Within GW (G0W0@HSE06), BaCaSn₂O₆ [P4/mmm, no. 123] is found to have a theoretical band gap of 3.7 eV. Se (selenium) [P2₁, no. 4] was studied in QSGW, where its theoretical band gap equals 1.2 eV. When Se (grey selenium) is measured, the band gap is 1.8 eV (300 K). Cs₂ZrI₃Cl₃ [Fmm2, no. 42] was studied in DSH, where its theoretical band gap equals 4.3 eV. Within DFT-LDA, In3GaAs3P [P4/mmm] is found to have a theoretical band gap of 0.0 eV. Within HSE12, LaCu₂Ga₂ [P4/nmm, no. 129] (on the lattice of SrCu2Ga2) is found to have a theoretical band gap of 0.0 eV. Within DFT (PBEsol), Ca₃Cu₂O₅ [Immm, no. 71] (+1% biaxial strain in the (010) plane, other dimensions held) is found to have a theoretical band gap of 0.0 eV. C₆Al₂Cl₁₀N₂S₄ [P-1, no. 2] (+2% uniaxial strain along [001], other dimensions held) was studied in r²SCAN+D4, where its theoretical band gap equals 0.9 eV. Ba₂PdS [P4/mmm, no. 123] was studied in HSE06 hybrid DFT, where its theoretical band gap equals 0.2 eV. Ti₂CoIrGe₂ [Pmc2₁, no. 26] was studied in DFT-LDA, where its theoretical band gap equals 0.0 eV. Within HSE12s, a sheet of WMoO6 (+1.6% biaxial strain in its plane) is found to have a theoretical band gap of 3.2 eV. FeB₂ (iron diboride) [P6/mmm, no. 191] (on the lattice of AlB2) was studied in AM05, where its theoretical band gap equals 0.0 eV. Within r2SCAN meta-GGA, CrZn₃ [I4/mmm, no. 139] (spins alternating (110) planes) is found to have a theoretical band gap of 0.0 eV. Pt5Cu [Amm2] was studied in HLE17, where its theoretical band gap equals 0.0 eV. Within WC, NiWO₄ (nickel tungstate) [P2/c, no. 13] is found to have a theoretical band gap of 0.4 eV. When it is measured, the optical gap is 3.0 eV (from a Tauc plot that assumes an indirect gap, at room temperature, by optical absorption, on a platelet of compacted powder). Ga₂PN [Amm2, no. 38] was studied in mTASK, where its theoretical band gap equals 0.7 eV. Within HSE06 hybrid DFT, NpCuSbO [P4/nmm] (+5.4% shear strain between [110] and [001]) is found to have a theoretical band gap of 0.0 eV. Ag₂SbF₈ [C2/m, no. 12] was studied in HSE06+D3(BJ), where its theoretical band gap equals 0.0 eV. Within r²SCAN+D3(BJ), ordered In₀.₅Al₀.₅Cl₃ [C2, no. 5] (+1.5% uniaxial strain along [100]) is found to have a theoretical band gap of 4.4 eV. BaSrSbBr [R3m] was studied in r²SCAN+rVV10+SOC, where its theoretical band gap equals 1.0 eV. Ta2Nb3Au [Cmmm] was studied in HSE06 hybrid DFT, where its theoretical band gap equals 0.0 eV. Within HSE06 hybrid DFT, CuInTe2 [I-42d] (+2% biaxial strain in the (001) plane, other dimensions held) is found to have a theoretical band gap of 0.9 eV. Experimentally, unstrained CuInTe2 (chalcopyrite, I-42d) has a band gap of 0.95 eV (298 K). Within HSE06 hybrid DFT, ZrTiPd₂Si₂ [R3m, no. 160] is found to have a theoretical band gap of 1.1 eV. Within HSE06 hybrid DFT, Ta₃Ru₃Ga₂ [R3m, no. 160] is found to have a theoretical band gap of 0.0 eV. Within rVV10, Pd₃TaTeSe₇ [Pm, no. 6] (+1.2% uniaxial strain along [001]) is found to have a theoretical band gap of 0.0 eV. Within HSE06 hybrid DFT, Y₂ScZn₆Al₆ [Fmmm, no. 69] (+2.4% uniaxial strain along [001]) is found to have a theoretical band gap of 0.0 eV. Zr2VFe3 [R-3m] (spins parallel) was studied in DFT (PBEsol), where its theoretical band gap equals 0.0 eV. Within DFT (PBEsol), BaCa₃Ge₄O₁₂ [Pm, no. 6] is found to have a theoretical band gap of 1.5 eV. AuZnI₃ [C2/m, no. 12] (on the lattice of InZnI3) was studied in HSE06 hybrid DFT (remark: doubtful: a control may not isolate what it is meant to, or may not be quite as described), where its theoretical band gap equals 3.3 eV. Within PBEsol+DMFT, Ti3FeAl4 [P4/mmm] (on the lattice of Mn3FeAl4) is found to have a theoretical band gap of 0.0 eV. Na₃Cu₃As₂Se₂S₆ [P1, no. 1] was studied in B3LYP, where its theoretical band gap equals 2.1 eV. Within TPSSh, C₂₀Cl₁₄N₄ [P-1, no. 2] (at 3 GPa) is found to have a theoretical band gap of 1.9 eV. Within B1WC, ZnGa₂S₄ (zinc thiogallate) [P-3m1, no. 164] is found to have a theoretical band gap of 1.7 eV.